IrAg2Zn8 (Immm), (010) surface, 10.1 Å film / HISS (remark: doubtful) / mean density of states in a window of roughly ±0.2 eV centred on EF 0.253 states/eV per atom
tantalum(IV) telluride (TaTe2) (R3m), freestanding sheet, number of layers: 2 / rVV10 / cleavage energy 0.51 J/m^2
MgSbSe2I (C2/m), (100) surface, 19.8 Å film / HSEsol / theoretical electronic band gap 1.49 eV
CuTi2O5 (C2/c) / HISS / theoretical maximum bandgap in the neighbourhood of the Fermi energy 4.486 eV / theoretical energy separation between the highest filled and lowest empty states 4.486 eV / largest on-site spin moment 0.801 Bohr magnetons
A15 V3Pd (Pm-3n), Ni_V center, substitution level 1/24 / PBEsol / mean density of states in a window of roughly ±0.4 eV centred on EF 1.261 states/eV per atom
Ga3Al3N5P (Pm), V_Ga (q = 0) center (site 2 of 3), cell size N_atoms = 24 / r²SCAN+rVV10 / total spin moment per cell 1 Bohr magnetons / largest on-site spin moment 0.518 Bohr magnetons
La4PdZn (P4/mcc) / HSE06 (remark: doubtful: it includes the strain energy of another functional's geometry) / heat of formation -0.34 eV atom⁻¹
SrMg2F6 (P-31m), (11-20)-oriented surface, 10.5 Å slab / BLYP / ionization potential 8.29 eV
TlSe-type InGaTe2 (I4/mcm), Au_In center, x_Au = 25% / HSE06 / theoretical maximum bandgap in the neighbourhood of the Fermi energy 0.232 eV / theoretical energy separation between the highest filled and lowest empty states 0.232 eV
Nb3Ru4Cu (I4/mmm), (100)-oriented surface, 6.6 Å slab / r2SCAN / WF 4.66 eV
Mg3Al2Se6 (R3), V_Se (q = 0) center (site 1 of 4), 33-atom cell, μi = μi(pure element) / WC (remark: doubtful: it includes the strain energy of another functional's geometry) / E_form 3.53 eV
In6GaP7 (Imm2) / TASK / theoretical maximum bandgap in the neighbourhood of the Fermi energy 1.793 eV / theoretical energy separation between the highest filled and lowest empty states 1.793 eV
U2Fe2Sn (P4/mbm), In_Sn center, x_In = 25% / LDA (remark: doubtful: the average over energy may be far from the value at the Fermi level itself, and can even change the other way) / mean density of states in a window of roughly ±0.4 eV centred on EF 1.427 states/eV per atom
Mg3Zn5O8 (Pm) / HSE06 / theoretical electronic band gap 3.01 eV
AuZnGe (F-43m), (110)-oriented surface, 4.3 Å slab / HSE06 (remark: doubtful) / mean density of states in a window of roughly ±0.2 eV centred on EF 0.358 states/eV per atom
Y6PdCu5 (Cmmm), Mn_Cu center (site 2 of 3), substitution level 1/15 / PBEsol / energy of substitution 1.29 eV
HfCoSi (Pnma), (010)-oriented surface, 9.5 Å slab / vdW-DF-C09 / mean density of states in a window of roughly ±0.2 eV centred on EF 0.813 states/eV per atom
YScCSe (P63mc), (11-20)-oriented surface, 7.2 Å slab / PBEsol / surface energy γ 1.36 J/m^2
La4IrSe2S (P2/m), V_Ir (q = 0) center, cell size N_atoms = 32 / BLYP / mean density of states in a window of roughly ±0.4 eV centred on EF 0.754 states/eV per atom
CaCo2Si2N (I4/mmm), (100)-oriented surface, 5.5 Å slab / PBEsol / WF 4.22 eV
InGa3N2As2 (Pm), V_As (q = 0) center (next to 4 Ga), 32-atom cell, μi = μi(pure element) / HSE06 (remark: doubtful: it includes the strain energy of another functional's geometry) / E_form 1.12 eV
ScO (R-3m) / MACE-MPA-0+D3(BJ) (machine-learned potential) / heat of formation -2.96 eV atom⁻¹
Ta4NbWP6 (Imm2), V_P (q = 0) center (next to 1 Nb and 5 Ta), 36-atom cell, μi = μi(pure element) / PET-OMat-S (machine-learned potential) / E_form 4.20 eV
TiNbCo6 (P-6m2), W substituting for Nb, 1 in 6 / PBEsol / mean density of states in a window of roughly ±0.4 eV centred on EF 1.320 states/eV per atom
Ti3Ni4 (R-3) / r2SCAN / lattice constant a 11.15 Å / lattice parameter c 5.010 Å; vs observed: a = 11.177, c = 5.058 Å (293 K, diffraction)
YScCS (P63mc) / PET-OMat-S (machine-learned potential) / heat of formation -1.31 eV atom⁻¹
TiVMoPt (F-43m) / PBEsol / cell volume per atom 14.4 A^3/atom
Au2Cu13 (P-1), Cd substituting for Au, 1 in 4 / r2SCAN / mean density of states in a window of roughly ±0.4 eV centred on EF 0.286 states/eV per atom
tin monoarsenide (SnAs), (10-10) thin film, thickness ~10 Å, Au replacing the outermost As atoms / PBEsol / nearest-neighbor distance averaged over all atoms 2.812 Å / vertical height h between the lowest and highest atoms 8.607 Å / nearest-neighbour distance from a substitution site to the rest of the slab 2.775 Å
Ta4CuGa (I422), neutral Ta vacancy, 24-atom cell / r²SCAN+SOC / mean density of states in a window of roughly ±0.4 eV centred on EF 0.744 states/eV per atom
strontium tungsten oxide (SrWO4) (Cmc21), (110)-oriented surface, 11.2 Å slab / HSE06 (remark: doubtful: the cells may differ in a second way, such as a distortion that only some of them made, so their differences needn't come from the stated change) / theoretical electronic band gap 4.68 eV
MgAu5Bi (P4/mmm) / HSE06 / mean density of states in a window of roughly ±0.4 eV centred on EF 0.307 states/eV per atom